Simulation summary

## ordered Mg0.25Zn0.75O in P-43m, +3% uniaxial strain along [001], other dimensions held
DFT-HSE06 results
calculated smallest direct gap: 2.811 eV
experiment: Mg0.25Zn0.75O (alloy, wurtzite, P63mc): band gap = 3.8 eV (film, 300 K, optical absorption)

## MnHgS2 in P3m1
MACE-MPA-0 (machine-learned potential) results
remark: not the ground state
G_Hill: 12.66 GPa
VRH Young's modulus: 34.82 GPa
c11: 62.14 GPa
c12: 40.23 GPa
c13: 33.95 GPa
c33: 79.95 GPa